Simulation summary

r²SCAN gives Pd2SbO6 in P42/mnm an enthalpy of formation of -0.87 eV/atom. r²SCAN predicts that RhYGe<sub>3</sub> in P2/m has an enthalpy of formation of -0.66 eV/atom. r²SCAN predicts that Pd<sub>3</sub>LaSi<sub>2</sub> in C2/m has an enthalpy of formation of -0.90 eV/atom. r²SCAN+rVV10 gives C4H8Cl3MoO2 in P-1 an enthalpy of formation of -0.61 eV/atom. r²SCAN predicts that Mo<sub>8</sub>TaTi<sub>3</sub> in Immm has an enthalpy of formation of -0.16 eV/atom. r²SCAN predicts that CsRbCdH4 in Cmcm has an enthalpy of formation of -0.21 eV/atom. r²SCAN predicts that B2 PdZr has an enthalpy of formation of -0.58 eV/atom. As measured, PdZr (Cm) has a formation enthalpy of -122.6 kJ/mol (high-temperature mixing calorimetry at 1400 K). r²SCAN predicts that Ni<sub>4</sub>Si in I4/m has an enthalpy of formation of -0.29 eV/atom. r²SCAN gives CrIr3 in Pmmn an enthalpy of formation of -0.18 eV/atom. r²SCAN gives TiRhPd in P63/mmc an enthalpy of formation of -0.68 eV/atom. r²SCAN+rVV10 predicts that AuNb2Te4 (gold niobium telluride) in P3m1 has an enthalpy of formation of -0.36 eV/atom. r²SCAN predicts that Cs2Rb2RuO4 in C2/m has an enthalpy of formation of -1.36 eV/atom.